[GGA-PBEsol] 7M-calcium pyrotantalate: volume = 13 A^3/atom [measured: Ca2Ta2O7 (Fd-3m): volume 12.67 Å³/atom (diffraction)]
[r²SCAN+D3] argyrodite-type Ag₈SiS₆ (Pna2₁): volume = 19 A^3/atom [measured: volume 19.59 Å³/atom (diffraction)]
[B3LYP] cubic dimagnesium stannide: volume = 26 A^3/atom [measured: volume 25.73 Å³/atom (diffraction)]
[SCAN] hcp yttrium: volume = 34 A^3/atom [measured: volume 33.79 Å³/atom (diffraction)]
[revTPSS] CsTa3O6(SeO3)2 (P-3m1): volume = 16 A^3/atom [measured: volume 15.47 Å³/atom (293 K, diffraction)]
[optB88-vdW] NaBa₂Cu₃S₅ (C2/m): volume = 21 A^3/atom [measured: volume 21.12 Å³/atom (150 K, diffraction)]
[r²SCAN+D4] lanthanum copper oxysulfide (P4/nmm): volume = 17 A^3/atom [measured: volume 17.00 Å³/atom (diffraction)]
[LAK] zero-dimensional perovskite tetracesium lead hexabromide (R3̄c): volume = 44 A^3/atom [measured: volume 42.84 Å³/atom (diffraction)]
[r²SCAN+D3] CsLu7Se11 (Cmce): volume = 28 A^3/atom [measured: volume 28.19 Å³/atom (293 K, diffraction)]
[MS2] chalcopyrite silver aluminium diselenide: volume = 24 A^3/atom [measured: volume 23.83 Å³/atom (diffraction)]
[r²SCAN+rVV10] L12 Pd₃Sn (Pm3̄m): volume = 16 A^3/atom [measured: volume 15.71 Å³/atom (diffraction)]
[r2SCAN meta-GGA] CsCuS₆ (P1̄): volume = 26 A^3/atom [measured: volume 25.24 Å³/atom (diffraction)]
[r²SCANh] sphene (calcium titanosilicate) (C2/c): volume = 11 A^3/atom [measured: volume 12.44 Å³/atom (diffraction)]
[B3LYP] C15 LaRh₂: volume = 19 A^3/atom [measured: volume 18.63 Å³/atom (diffraction)]
[r²SCAN+D3] CsOH (Cmc21): volume = 18 A^3/atom
[revPBE] CaCu5-type LaNi5 (P6/mmm): volume = 15 A^3/atom [measured: volume 14.42 Å³/atom (diffraction)]
[MS2] rock salt sodium bromide (Fm3̄m): volume = 26 A^3/atom [measured: volume 26.65 Å³/atom (305 K, diffraction)]
[r²SCAN+D4] rock salt europium monoselenide (Fm3̄m): volume = 28 A^3/atom [measured: volume 29.66 Å³/atom (diffraction)]
[revPBE] BaDy₂CuO₅ (Pnma): volume = 14 A^3/atom [measured: volume 13.73 Å³/atom (diffraction)]
[r²SCANh] double perovskite strontium yttrium tantalate: volume = 14 A^3/atom [measured: volume 14.04 Å³/atom (293 K, diffraction)]
[PET-OMATPES (a learned potential that was trained on r²SCAN), at its own relaxed structure and not DFT's] C15 YFe₂: volume = 17 A^3/atom
[HSE06+D3] Pd₂HfGa (Fm3̄m): volume = 16 A^3/atom
[PBE+U] Pb₄V₂O₄(Se₂O₅)(SeO₃)₄ (Fdd2): volume = 17 A^3/atom [measured: volume 15.07 Å³/atom (296 K, diffraction)]
[r²SCAN+rVV10] rutile germanium(IV) oxide: volume = 9 A^3/atom [measured: volume 9.26 Å³/atom (diffraction)]
[vdW-DF3-opt2] Bi₇O₅F₁₁ (C2): volume = 15 A^3/atom [measured: volume 14.85 Å³/atom (293 K, diffraction)]
[r²SCAN-L] Cs₃Bi₂I₆Cl₃ (P3̄m1): volume = 43 A^3/atom
[r2SCAN meta-GGA] otavite (cadmium(II) carbonate): volume = 12 A^3/atom [measured: volume 11.39 Å³/atom (diffraction)]
[GGA-PBE] dithallium trioxide (Ia3̄): volume = 16 A^3/atom [measured: volume 14.62 Å³/atom (diffraction)]
[r²SCAN+D3] Ag8GeS6 (Pna21): volume = 20 A^3/atom [measured: volume 19.99 Å³/atom (diffraction)]
[revPBE] α-AgGaO2 (R-3m): volume = 13 A^3/atom [measured: AgGaO2 (Pna21): volume 13.59 Å³/atom (293 K, diffraction)]
[r²SCAN+D4] zircon-type LuPO4 (I41/amd): volume = 11 A^3/atom [measured: volume 11.45 Å³/atom (diffraction)]
[r²SCAN+rVV10] lillianite (Pb₃Bi₂S₆): volume = 26 A^3/atom [measured: volume 25.89 Å³/atom (diffraction)]